Q: What does GW (G0W0 from PBEsol) give for Cu2InAlO4 [P-3m1]?
A: The computed band gap is 1.87 eV.

As measured, unstrained PbSnO3 (Fd-3m) has a band gap of 2.8 eV (powder, UV-vis diffuse reflectance).
Q: What does r²SCAN+rVV10 give for PbSnO3 [Amm2] (+2.25% biaxial strain in the (010) plane)?
A: The computed band gap is 1.16 eV.

Q: What does PBEsol give for rhombohedral Hf₅CN₄ [R3̄m]?
A: The computed band gap is 0.00 eV.

Q: What does PBEsol give for trigonal YLuAl₂O₆ [P3̄m1]?
A: The computed band gap is 3.38 eV.

Task: estimate the r2SCAN result for orthorhombic Au₂Cu₂In₃Sn [Pmm2].
Answer: computed band gap 0.00 eV

Task: estimate the HSE06 result for monoclinic TaNb₂VO₁₀ [Pm] ([010] axis strained uniaxially by +1.2%).
Answer: computed band gap 2.77 eV

Q: What does HSE06@PBE give for hexagonal MoSeTe [P6̄m2]?
A: The computed band gap is 1.07 eV.

Q: What does LDA give for tetragonal LiBiGe₂O₆ [P4/mmm] (under an applied pressure of 9 GPa)?
A: The computed band gap is 0.87 eV.

When Sb2SeTe2 (alloy, R-3m) is measured, the band gap is 0.24 eV (300 K, infrared transmission).
Task: estimate the r²SCAN+rVV10 result for rhombohedral Sb₂SeTe₂ [R3m].
Answer: computed band gap 0.22 eV

Q: What does HSE06@PBE give for monoclinic ordered Ge₁.₅Si₁.₅N₄ [Pm] (biaxially strained by -0.8% in the (010) plane)?
A: The computed band gap is 4.95 eV.

Q: What does LDA give for trigonal Cd₆SSe₃Te₂ [P3m1]?
A: The computed band gap is 0.00 eV.

When InTe (I4/mcm) is measured, the band gap is 0.22 eV (polycrystal, optical absorption).
Q: What does PW91 give for InTe [C2/m] (remark: doubtful: the gap is so narrow that the bands may be crossed or inverted)?
A: The computed band gap is 0.10 eV.